compound & space group & method & remark & net spin moment [μB/atom] & expt. \\
\hline
EuGa$_2$Al$_2$ & I4/mmm & DFT-r2SCAN & - & 1.4 & saturation moment per atom = 1.4 μB (tetragonal ordered BaAl4-type, Al on 4d and Ga on 4e, single crystal, 1.8 K, magnetisation isotherms up to 7 T) \\
NiInSbO6 & P312 & r2SCAN+rVV10 & - & 0.0 & - \\
Cu$_2$Al$_3$Ge & R3m & DFT-r2SCAN & - & 0.0 & - \\
NdBiOS2 & P4/nmm & DFT-r2SCAN & 4f moments left out & 0.0 & - \\
Li$_2$PbO$_3$ & C2/c & HSE06+D3 & - & 0.0 & - \\
KNi$_2$P$_2$ & I4/mmm & DFT-PBE & - & 0.0 & - \\
CaYPd$_6$ & P4/mmm & DFT-r2SCAN & - & 0.0 & - \\
BaPtCd$_2$ & Cmcm & DFT-PBE & - & 0.0 & - \\
MgHf$_2$ZrN$_4$ & I4/mmm & DFT-r2SCAN & - & 0.0 & - \\
BaGd$_3$Pt$_4$ & Pmmn & BEEF-vdW & the magnetic order is undecided & 2.7 & - \\
arsenopyrite-type RhSb$_2$ & - & DFT-PBEsol & - & 0.0 & - \\
cubic perovskite ScRh$_3$B & - & DFT-r2SCAN & - & 0.0 & - \\
Sc$_2$SiI$_2$ & R$\bar{3}$m & optB86b-vdW & - & 0.0 & - \\
NbReO$_6$ & P4 & r2SCAN+rVV10 & - & 0.0 & - \\
Cs$_2$NaAgH$_4$ & I$\bar{4}$ & DFT-r2SCAN & - & 0.0 & - \\
Na$_4$WO$_5$ & P$\bar{1}$ & DFT-r2SCAN & - & 0.0 & - \\
Ca$_2$Ge & Fm$\bar{3}$m & DFT-r2SCAN & - & 0.0 & - \\
Sr3H2(BH4)2F2 & P-1 & r2SCANh & - & 0.0 & - \\
triclinic RbNbO$_3$ & - & r2SCAN+rVV10 & - & 0.0 & - \\
antifluorite K$_2$Se & - & r2SCAN+rVV10 & - & 0.0 & - \\
CdGaI$_3$ & R$\bar{3}$ & r2SCAN+rVV10 & - & 0.0 & - \\
CdSnO3 & Pnma & r2SCAN+rVV10 & - & 0.0 & - \\
EuCuGa$_3$ & I4mm & DFT-r2SCAN & - & 0.0 & - \\
TlHf$_3$S$_6$ & P$\bar{6}$2m & DFT-r2SCAN & - & 0.0 & - \\